CaPb2AsBi in P3m1 was studied in SCAN, where its electronic density of states near the Fermi level (within about 0.2 eV) equals 0.316 states/eV per atom.

MgNa2C2O6 in R-3 (at 7.5 GPa) was studied in PBE, where its static dielectric constant κ equals 6.0.

LiCu4PAs2 in P4/mmm (at 8 GPa) was studied in PBE, where its electronic density of states near the Fermi level (within about 0.2 eV) equals 0.330 states/eV per atom.

Within HSE06@PBE, HgPNI2 in Amm2 (at 4 GPa) is found to have a calculated direct gap Eg,dir of 1.529 eV.

Within PBE+D3(BJ), Hg3Au in P63/mmc is found to have a formation energy per atom of 0.09 eV/atom.

Within HSE06@PBE, zincblende ZnS is found to have a calculated bandgap energy of 3.39 eV. Measurements on it find a band gap of 3.66 eV (zincblende, 300 K).

Within PET-OMat-S (machine-learned potential), AlMoTi2C2 in P63mc (-3% biaxial strain in the (11-20) plane, other dimensions held) is found to have a strain energy of 33.65 meV atom⁻¹ and a ⟨σ∥⟩ (tension positive) of -15.47 GPa.

Within WC, WNb3O8 in C2/m is found to have an electronic density of states near the Fermi level (within about 0.4 eV) of 0.448 states/eV per atom.

Within WC, Ge3C in P3m1 (+1.6% biaxial strain in the (0001) plane) is found to have an electronic density of states near the Fermi level (within about 0.2 eV) of 0.183 states/eV per atom.

Within PBE, Rh3Ru7 in P3m1 is found to have an electronic density of states near the Fermi level (within about 0.2 eV) of 0.969 states/eV per atom.

Within PBE, PtSr2O2S2 in Imm2 (at 6 GPa) is found to have a d_max from O to its first coordination shell of 2.055 Å and a ΔV/V of -6.208 %.

ordered Mg0.5Hg0.5S5 in C2/m was studied in PBE+D3(BJ) (remark: doubtful: the gap is so narrow that the bands may be inverted), where its electron effective mass m* equals 0.45 m_e.

Sc4ZnCdO8 in F-43m was studied in RPBE, where its volume per atom equals 13.2 Å3/atom.

Within PET-OMat-S (machine-learned potential), fluorite-type CoSi2 in Fm-3m (+3% uniaxial strain along [111]) is found to have a volume per atom of 13.0 Å3/atom. In experiments on unstrained CoSi2 (Fm-3m), the volume is 12.87 Å³/atom (diffraction).

TiN in Fm-3m (on the lattice of ZrN) was studied in PBE, where its bulk modulus K equals 84 GPa. Experiment gives unstrained TiN (rock-salt, Fm-3m) a bulk modulus of 318 GPa.

Within rev-vdW-DF2, ordered W0.5Mo0.5Te2 in P-6m2 (+3% biaxial strain in the (0001) plane) is found to have a volume per atom of 26.6 Å3/atom.

Ga3In3As5Sb in Cm (+1.5% uniaxial strain along [010]) was studied in PBE, where its length of lattice vector a equals 14.11 Å, its lattice parameter b equals 4.331 Å, its c lattice constant equals 12.04 Å, its mass density equals 5.226 g/cm3, its mean NN distance equals 2.577 Å and its shortest Sb nearest-neighbour distance equals 2.670 Å.

Within PBEsol, Ag5CuSn2 in Pm (-1% uniaxial strain along [010]) is found to have an electronic density of states near the Fermi level (within about 0.4 eV) of 0.260 states/eV per atom, a strain energy of 0.405 meV atom⁻¹ and a uniaxial tensile stress (negative in compression) of -0.963 GPa.

Within PBEsol, SnGe4SiN8 in R3m is found to have a transverse sound velocity vt of the polycrystalline aggregate of 4.800 km s⁻¹ and a ΘD (elastic) of 730.0 K.

NbCrC2 in R-3m was studied in r²SCAN, where its electronic density of states near the Fermi level (within about 0.2 eV) equals 0.388 states/eV per atom, its mean carrier speed at the Fermi energy equals 4.720 10⁵ m/s, its spin polarisation near the Fermi level equals 26.75 % and its highest spin magnetic moment among all atomic sites equals 2.357 μ_B.

W2NbTaSi8 in Cmmm (Cmmm order with 100% unlike pairs) was studied in PBEsol, where its electronic density of states near the Fermi level (within about 0.4 eV) equals 0.253 states/eV per atom and its ΔE relative to the Cmm2 ordered structure (50% unlike pairs) equals -0.597 meV atom⁻¹.

cubic TiO2 in Fm-3m was studied in PBE+rVV10L, where its calculated direct gap Eg,dir equals 1.790 eV. Measurements on TiO2 (anatase, I41/amd) find a smallest direct gap of 3.5 eV.

AlRu2Ta in P4/mmm (+5.4% shear strain between [100] and [001]) was studied in vdW-DF-C09, where its electronic density of states near the Fermi level (within about 0.2 eV) equals 0.242 states/eV per atom, its mean carrier speed at the Fermi energy equals 4.471 10⁵ m/s, its strain energy equals 15.56 meV atom⁻¹ and its shear stress τ equals 6.314 GPa.

Within HSE06, cubic GaN is found to have a calculated direct gap Eg,dir of 2.833 eV. Experimentally, it has a band gap of 3.23 eV (zincblende, 298 K).